First-principles data

Crystal	Space group	System	Method	Remark	Result	measured
FeCo₂Pt₅Ni₂(110)	No. 10	4.6 Å film	PBEsol	-	surface energy σ 2.36 J/m²	-
Zr₂AsN(110)	No. 123	10.1 Å film	PBEsol	-	surface energy σ -0.10 J/m²	-
Ni₄AuAgIn₆	No. 10	neutral Ag_Ni defect (site 3 of 4), 36-atom cell	r2SCAN+rVV10	-	mean density of states in a window of roughly ±0.4 eV centred on EF 0.413 states/eV per atom	-
Co₃Al₂Si(110)	No. 123	3.9 Å film	HSE06	doubtful: it includes the strain energy of another functional's geometry	surface energy σ 1.63 J/m²	-
NbW₂Mo₈(100)	No. 12	16.8 Å film	PBEsol	-	computed electronic band gap 0.00 eV	-
TaVWSi₆(100)	No. 42	9.1 Å film	r²SCAN	-	mean density of states in a window of roughly ±0.2 eV centred on EF 0.520 states/eV per atom	-
Mg₂Al₂Se₃Te₂	No. 164	neutral V_Te defect, 63-atom cell, from the pure elements	optB88-vdW	doubtful: it includes the strain energy of another functional's geometry	defect formation enthalpy ΔHf 2.59 eV	-
AuCu3Al2	I41/amd	(001) surface, 17.2 Å film	PBEsol	-	mean density of states in a window of roughly ±0.2 eV centred on EF 0.294 states/eV per atom	-
PdAg₄Sn(110)	No. 12	7.6 Å film	PBEsol	-	E_vac − EF 4.50 eV	-
PdCu₇	No. 225	Ag_Pd defect, 1 in 4	PBEsol	-	ΔE_sub 0.85 eV	-
γ′-Ni3Al	Pm-3m	-	HSEsol	-	mean density of states in a window of roughly ±0.4 eV centred on EF 0.238 states/eV per atom; spin polarization ratio near the Fermi energy -8.38 %; maximum local spin moment 0.501 Bohr magnetons	ordered moment = 0.075 μB (cubic Cu3Au type (L1_2), for Ni, magnetisation)
Hf₂MoGa₅	No. 139	neutral V_Mo defect, 32-atom cell, from the pure elements	r²SCAN	-	defect formation enthalpy ΔHf 0.10 eV	-